Calculated properties

MACE-MPA-0+D3(BJ) (machine-learned potential) run on ordered In0.5Al0.5P0.25As0.75 in Pmm2, #25 finished: ΘD (elastic) = 284.4 K
r2SCAN meta-GGA run on RbCdSb in P4/nmm, +1.2% biaxial strain in the (001) plane finished: out-of-plane strain normal to (001) = -1.004 %
MACE-MPA-0 (machine-learned potential) run on Sc2AlN3 in Immm, #71 finished: ΔHf = -1.6 eV/atom
SevenNet-0+D3(BJ) (machine-learned potential) run on LuSbO4 in P21212 finished: lowest Γ-point phonon frequency excluding acoustic modes (imaginary reported as negative) = 95.70 cm⁻¹
DFT (PBEsol) run on InGaAlAs3 in Pmm2, #25, +1.5% strain applied along the [001] axis finished: longest As bond length in the first coordination shell = 2.618 Å
HSE06 hybrid DFT run on ordered MoSe1.5Te0.5 in P3m1, #156, ordered, space group P3m1, 6% unlike pairs finished: calculated E_gap = 1.0 eV; vs measured: MoSe1.5Te0.5 (alloy, P63/mmc): optical gap 1.42 eV (1 layer, photoluminescence peak)
DFT (PBEsol) run on HfO2 in Pca21 finished: hole conductivity effective mass (directional harmonic mean) = 1.899 m_e
HSE06@PBE run on HfSn3S2Se6 in P3m1, +0.8% biaxial strain in the (0001) plane finished: calculated minimum direct band gap = 1.583 eV
PET-OMat-S (machine-learned potential) run on RuNi3Si8 in Cmmm, #65 finished: arithmetic mean of the Voigt and Reuss shear moduli = 38.94 GPa, modulus of elasticity (Hill average) = 108.0 GPa
DFT (PBEsol) run on SmY in P63/mmc (remark: not the ground state) finished: ρ = 6.173 g/cm³, nearest-neighbor distance averaged over all atoms = 3.568 Å, lattice constant a = 3.573 Å, lattice parameter c = 11.65 Å, avg. NN distance at the Y site (12 neighbors) = 3.570 Å
optB88-vdW run on Mg3CuO4 in Pm-3m, #221, +1% equibiaxial strain in (001) finished: density of states within about 0.2 eV of the Fermi energy = 0.171 states/eV per atom
rev-vdW-DF2 run on In2PCl in P-6m2, #187 finished: calculated minimum direct band gap = 0.722 eV
bond-order (force field) run on ordered CdSe0.5Te0.5 in P3m1, #156, +3% equibiaxial strain in (0001) finished: lowest Γ-point phonon frequency excluding acoustic modes (imaginary reported as negative) = 56.95 cm⁻¹
r2SCAN meta-GGA run on calcium carbonate in Pnma, #62 finished: conduction-band effective mass = 1.31 m_e
DFT (PBEsol) run on AuCu5Sn6 in P-3m1 finished: density of states within about 0.4 eV of the Fermi energy = 0.322 states/eV per atom
DFT (PBE) run on HfZrN2 in P-6m2, +1.5% biaxial strain in the (11-20) plane finished: lattice constant a = 3.201 Å, lattice parameter c = 5.551 Å, ρ = 10.15 g/cm³, nearest-neighbor distance averaged over all atoms = 2.284 Å, shortest Zr–neighbor distance in the first coordination shell = 2.307 Å, longest Zr bond length in the first coordination shell = 2.339 Å
PET-OMat-S (machine-learned potential) run on SnSi2C3 in I-4m2 finished: ΔHf = 0.2 eV/atom
DFT (PBEsol) run on TiWSi4 in F222, #22, -1.6% equibiaxial strain in (001) finished: longest Ti bond length in the first coordination shell = 3.167 Å, out-of-plane strain normal to (001) = 1.029 %
PET-OMAD-S (machine-learned potential) run on Ti8C5 in R-3m, #166, -0.75% strain applied along the [0001] axis finished: cell volume per atom = 12 A^3/atom
optB88-vdW run on NaSb in P63/mmc, #194, input structure: wurtzite (B4) finished: cell volume per atom = 37 A^3/atom; vs measured: NaSb (P21/c): volume 29.80 Å³/atom (diffraction)
PET-MAD-S 1.6 (machine-learned potential) run on Na2AgBiSb2 in P-4m2, #115 (remark: doubtful: it relaxed to a cell whose proportions differ from the given one's by over 8%) finished: elastic stiffness coefficient c44 = 6.27 GPa, Poisson's ratio (Voigt–Reuss–Hill average) = 0.415, longitudinal wave velocity of the polycrystalline aggregate = 2.280 km s⁻¹, aggregate shear-wave velocity VS = 0.871 km s⁻¹, ΘD (elastic) = 95.10 K
rev-vdW-DF2 run on CdPb2Te3 in C2, #5 (remark: without LO-TO splitting) finished: highest-frequency Γ mode without LO–TO splitting = 135 cm⁻¹
DFT (PBEsol) run on CrMoN2 in Pmm2, #25 finished: ΔHf = -0.6 eV/atom
DFT (PBE) run on α-Bi2Pd, P-1 before relaxation (remark: doubtful: it includes the strain energy of another functional's geometry) finished: ΔHf = -0.2 eV/atom
HSE06@PBE run on magnesium orthosilicate in P-3m1, #164, P-3m1 before relaxation finished: calculated minimum direct band gap = 6.709 eV; vs measured: Mg2SiO4 (forsterite, Pnma): band gap 8.4 eV (single crystal)
r2SCAN meta-GGA run on WRuN in I-4m2 finished: density of states within about 0.2 eV of the Fermi energy = 0.724 states/eV per atom
DFT (PBEsol) run on InScAl2O6 in Imm2, #44 finished: ΔHf = -2.8 eV/atom
DFT (PBEsol) run on Hf2W2C3 in R-3m, #166, +0.5% strain applied along the [0001] axis finished: density of states within about 0.2 eV of the Fermi energy = 0.470 states/eV per atom
r2SCAN meta-GGA run on ordered In0.5Ga0.5Se0.5Te0.5 in Ima2, #46, +1.5% (001) biaxial strain, out-of-plane dimension fixed (remark: doubtful: so small a gap may close between the k-points) finished: calculated E_gap = 0.1 eV
BLYP run on Ti4Cr4CN7 in Amm2, #38 (remark: doubtful) finished: largest atomic spin magnetic moment = 2.315 Bohr magnetons
r2SCAN meta-GGA run on TiTaO4 in P-4m2, #115 finished: ΔHf = -3.0 eV/atom
DFT (PBE) run on LiCoOS in R3m, #160, at 8 gigapascals finished: cell volume per atom = 11 A^3/atom